Simulation summary

Calculations on Ag4CaO3 (R-3m) with DFT-r2SCAN (remark: the magnetic order is undecided) yield a largest local moment of 0.21 Bohr magnetons, a saturation magnetization of 0.04 T, a Fermi-level spin polarization magnitude of 54 % and a FM stabilisation energy against the most favourable competing order of 0.0 meV per magnetic atom.
With DFT-r2SCAN, we obtain for zirconyl carbonate (P2_1/c) an atomic volume of 12.0 Å³ per atom.
With DFT-r2SCAN, we obtain for NiCuCaTe3 (P3) an atomic volume of 25.8 Å³ per atom.
With r2SCAN+U, we obtain for MoGaZn2O5 (P3m1) a shear modulus μ of 53 GPa and a modulus of elasticity in tension of 146 GPa.
Calculations on V4O5 (I4/m) with DFT-r2SCAN yield a formation energy from the elements of -2.50 eV per atom.
With r2SCAN+rVV10, we obtain for ScGa2CrSe6 (P21/m) (remark: the magnetic order is undecided) a largest local moment of 2.94 Bohr magnetons, a saturation magnetization of 0.14 T and a FM stabilisation energy against the most favourable competing order of 0.0 meV per magnetic atom.
With DFT-r2SCAN, we obtain for triiron tetraselenide (C2/m) a calculated energy band gap of 0.00 eV. In experiments on Fe3Se4 (C2/m), the band gap is 0 eV (metallic, no gap).
Calculations on SnCu2PS4F (P2_1) with r2SCAN+rVV10 yield a mass per unit volume of 4.21 g/cm3, a formation energy with respect to competing phases of 44 meV atom⁻¹ and an E_coh of 3.86 eV per atom.
Calculations on VPdAu (Imm2) (double counting: fixed, bands: r2scan, kelvin: 600) with r2SCAN+DMFT at 600 K with a fixed double counting, paramagnetic yield a band gap of the paramagnetic state from DMFT of 0.0 eV, a maximum persistent local magnetic moment along one axis in the paramagnetic state (DMFT) of 1.06 Bohr magnetons and a maximum root-mean-square z component of the instantaneous local moment in DMFT of 2.24 Bohr magnetons.
Calculations on Ag2TeO2 (P-3m1) with r2SCAN+rVV10 yield an atomic volume of 19.7 Å³ per atom.
With DFT-r2SCAN, we obtain for a CuBS2(100) slab (Pna2_1) a γ_surf of 0.35 J/m2.
With PBEsol+DMFT at 600 K with a fixed double counting, we obtain for CrScSi (P4/nmm) (double counting: fixed, bands: pbesol, kelvin: 600) a magnetic-ion character at the poorer band edge in DMFT, set to 0 if gapless or if a wide band determines the gap of 0.00 %.
With DFT-r2SCAN, we obtain for Ba3CrS5 (P63/mcm) a largest local moment of 2.72 Bohr magnetons, a saturation magnetization of 0.00 T, a Fermi-level spin polarization magnitude of 0.00 % and a FM stabilisation energy against the most favourable competing order of -35 meV per magnetic atom. In the lab, Ba3CrS5 (hexagonal, dimerized face-sharing CrS6 chains, P-62c) shows an ordered moment of 1.03 μB (for Cr, 4 K, neutron powder diffraction).
Calculations on Al2KSbO6 (I4/mmm) with DFT-r2SCAN yield an atomic volume of 10.1 Å³ per atom.
With RPBE against the same mixture relaxed again, we obtain for Ir8Co8Sc6Si7 (Fm-3m) (compare: mixture) a RPBE formation energy with respect to the mixture of competing phases of 53 meV atom⁻¹.
Calculations on FeCuBaF6 (P2_12_12_1) with r2SCAN+U yield a formation energy from the elements of -2.85 eV per atom.